Q: What does DFT (r2SCAN) give for Ta2BP (R-3m)?
A: The V/N is 14.1 Å³ per atom.

Task: estimate the PET-OMat-S (machine-learned potential) result for TaNb2C3 (10-10) (P-3m1, no. 164) (5.4-Å-thick slab).
Answer: surface energy σ 2.91 J m-2

Task: estimate the DFT (PBEsol) result for Ta-site vanadium in TaMoS3Te (P3m1, no. 156) (1/4 substitution) (remark: doubtful: it includes the strain energy of another functional's geometry).
Answer: substitution energy E_sub 0.61 eV

Task: estimate the DFT (PBE) result for LaZn3O4 (P-43m, no. 215).
Answer: formation enthalpy -1.87 eV per atom

Task: estimate the DFT (PBE) result for γ-TiCu (100) (P4/nmm, no. 129) (9.4-Å-thick slab).
Answer: surface energy σ 2.00 J m-2

Q: What does DFT (LDA) give for Mn-site Ti (Ti_Mn) in manganese phosphorus trisulfide (C2/m, no. 12) (1/6 substitution)?
A: The theoretical gap between the highest occupied and lowest unoccupied levels is 0.070 eV.

Task: estimate the DFT (r2SCAN) result for 2H-gallium(II) sulfide (remark: doubtful: it includes the strain energy of another functional's geometry).
Answer: formation enthalpy -0.79 eV per atom
As measured, it has a formation enthalpy of -50 kcal/mol (298 K).

Q: What does r2SCAN+rVV10 give for a sheet of InGaTe2 (P6_3mc, no. 186) (3-layer) (remark: doubtful)?
A: The ionization potential is 4.90 eV.

Q: What does vdW-DF2 give for As-site Ge (Ge_As) (site 1 of 4) in Ga2NAs (P3m1, no. 156) (dopant: Ge, 8.33%)?
A: The density of states within about 0.4 eV of the Fermi energy is 0.128 states/eV per atom.

Task: estimate the DFT (PBE) result for Pb substituting for Sr in tetragonal SrHfO3 (I4/mcm) (1 in 8).
Answer: substitution energy E_sub 4.12 eV

Q: What does DFT (PBE) give for TiAg3 (Imm2)?
A: The formation enthalpy is 0.15 eV per atom.

Task: estimate the RPBE+D3 result for MgCdSTe (11-20) (R3m, no. 160) (8.6-Å-thick slab).
Answer: ionization potential 5.71 eV

Task: estimate the DFT (PBEsol) result for the (010) surface of ZrRuSi2 (Pmc21) (21.2 Å film).
Answer: surface energy σ 2.70 J m-2

Q: What does PW91 give for WMoO4 (100) (Cmmm, no. 65) (7.0-Å-thick slab)?
A: The theoretical VBM–CBM gap is 0.00 eV.

Q: What does SevenNet-l3i5 (machine-learned potential) give for MgSiO3 (C2/m)?
A: The bulk modulus B_0 is 119 GPa.
In experiments on MgSiO3 (Ca-poor pyroxene), the bulk modulus is 108 GPa (adiabatic).

Task: estimate the PBE+D3(BJ) result for a sheet of WMoS2Se2 (Pm, no. 6) (2-layer) (remark: doubtful).
Answer: m_e* 0.80 mₑ

Task: estimate the r2SCAN+D3(BJ) result for Ga2Al4P3Sb3 (Pm, no. 6).
Answer: bulk modulus B_0 70 GPa

Task: estimate the DFT (r2SCAN) result for the (101) surface of TaP4 (P4/mmm) (8.1 Å film).
Answer: density of states within about 0.2 eV of the Fermi energy 0.516 states/eV per atom

Q: What does DFT (PBE) give for ScAlN2 (P4/mmm, no. 123)?
A: The isotropic shear modulus μ (Hill approximation) is 166.5 GPa, the Young's modulus E in the Hill approximation is 396.3 GPa, the mixing energy relative to ScN and AlN in the Fm-3m structure is 182.9 meV/atom, the polycrystalline Poisson's ratio ν (Hill average) is 0.190, the polycrystalline P-wave velocity is 10.33 km/s and the polycrystalline transverse sound velocity is 6.393 km/s.

Q: What does DFT (PBE) give for Ge substituting for Ga (site 4 of 4) in Ga4PAs3 (R3m) (under -0.5% of biaxial strain in the (0001) plane ({111} on the underlying cubic axes), 1 in 16) (remark: doubtful)?
A: The substitution energy E_sub is 1.20 eV.

Q: What does DFT (PBEsol) give for lanthanum yttrium oxide (10-10) (R32, no. 155) (6.9-Å-thick slab)?
A: The surface energy σ is 0.91 J m-2.

Q: What does DFT (r2SCAN) give for Pb2SSe (P4/nmm, no. 129)?
A: The theoretical widest gap in the density of states around E_F is 0.643 eV and the theoretical gap between the highest occupied and lowest unoccupied levels is 0.643 eV.
Measurements on PbS0.5Se0.5 (alloy, Fm-3m) find a band gap of 0.33 eV (300 K).

Task: estimate the DFT (PBEsol) result for Pt-site Ir (Ir_Pt) in pyrite-type platinum diantimonide (Pa-3, no. 205) (1/8 substitution).
Answer: length of lattice vector a 6.452 Å, mean dopant–neighbour distance over the 6 closest atoms 2.638 Å and lattice volume change on a per-atom basis -0.381 %

Q: What does PET-MAD-S 1.6 (machine-learned potential) give for magnesium germanium phosphide (010) (Pna2_1, no. 33) (4.1-Å-thick slab)?
A: The surface energy σ is 0.65 J m-2.

Task: estimate the DFT (PBEsol) result for Sc3GaB5Al3N12 (P31m, no. 157).
Answer: V/N 9.4 Å³ per atom

Task: estimate the revPBE result for the (010) surface of CoAgCu3 (Imm2) (7.2 Å film).
Answer: density of states within about 0.2 eV of the Fermi energy 0.830 states/eV per atom, spin polarisation in the vicinity of the Fermi level -66.40 % and maximum site-projected spin moment 1.856 Bohr magnetons

Q: What does DFT (PBEsol) give for cubic indium(III) arsenide (110) (F-43m, no. 216) (12.9-Å-thick slab)?
A: The ionization potential is 4.87 eV.
As measured, it has an ionisation energy of 5.42 eV ((110) face).

Q: What does DFT (r2SCAN) give for neutral antisite Te on the S sublattice (Te_S) in Zn4SSeTe2 (P-42m, no. 111) (periodic cell with 32 atoms)?
A: The theoretical widest gap in the density of states around E_F is 1.561 eV and the theoretical gap between the highest occupied and lowest unoccupied levels is 1.561 eV.

Task: estimate the PET-OMAD-S (machine-learned potential) result for TaSiC2 (P3m1, no. 156).
Answer: second-order elastic constant C44 49.17 GPa, polycrystalline Poisson's ratio ν (Hill average) 0.325, polycrystalline P-wave velocity 6.333 km/s, polycrystalline transverse sound velocity 3.225 km/s and Debye temperature from elastic constants 467.2 K

Task: estimate the HSE06@PBE result for tetragonal zirconium oxide (100) (3.6-Å-thick slab).
Answer: ionization potential 7.27 eV

Task: estimate the r2SCAN+D3(BJ) result for a sheet of Na2H6SnO6 (R-3, no. 148) (layer count 1).
Answer: ionization potential 6.30 eV

Q: What does DFT (PBEsol) give for Pd2Au3 (100) (C2/m, no. 12) (4.0-Å-thick slab) (remark: doubtful)?
A: The density of states within about 0.2 eV of the Fermi energy is 0.651 states/eV per atom.